DFT results

Within LDA+SOC, KIF2 (#194) (-1.5% biaxial strain in the (10-10) plane) is found to have a volume of 23.1 Å³ per atom.
Within r2SCAN+SOC, ZrTi2Si2 (P4/mbm) is found to have a volume of 16.3 Å³ per atom.
AlB3N4 (#215) (at 16 GPa) was studied in TM, where its volume equals 6.7 Å³ per atom.
Within DFT-PBEsol, dipotassium tetrachloroplatinate (#123) is found to have a volume of 28.4 Å³ per atom. Experimentally, K2PtCl4 (P4/mmm) has a volume of 29.23 Å³/atom (diffraction).
TaMnRh2 (P4/mmm) was studied in DFT-r2SCAN (remark: doubtful: it relaxed to a cell whose proportions differ from the given one's by over 8%), where its volume equals 14.8 Å³ per atom.
Within HSE06+D3(BJ), Ta2Re2S7Se (P3m1) (remark: doubtful) is found to have a volume of 17.8 Å³ per atom.
Within DFT-PBEsol, BaCu2GeS3Se (P1) (+2% biaxial strain in the (100) plane) is found to have a volume of 22.7 Å³ per atom.
Within DFT-r2SCAN, ZrPtRuZn (#216) is found to have a volume of 15.7 Å³ per atom.
Within DFT-PBEsol, elpasolite Cs2KCuF6 (-2.4% biaxial strain in the (111) plane) is found to have a volume of 17.3 Å³ per atom.
Within PET-MAD-S 1.6+D3(BJ) (machine-learned potential), In2SbP (#115) is found to have a volume of 29.6 Å³ per atom.
Mg3NSb (Pm-3m) was studied in DFT (LDA), where its volume equals 15.8 Å³ per atom.
SrMgPdSi2 (#22) was studied in DFT-r2SCAN, where its volume equals 19.8 Å³ per atom.
Within DFT-r2SCAN, ZrPtO4 (I41md) is found to have a volume of 11.9 Å³ per atom.
In3GaN2As2 (P3m1) was studied in DFT-r2SCAN, where its volume equals 20.2 Å³ per atom.
ReIr3 (P63/mmc) was studied in DFT-r2SCAN, where its volume equals 14.2 Å³ per atom.
hafnium(IV) oxide (#137) (-1.2% biaxial strain in the (100) plane) was studied in DFT-r2SCAN, where its volume equals 10.9 Å³ per atom. Experimentally, unstrained HfO2 (P21/c) has a volume of 11.53 Å³/atom (diffraction).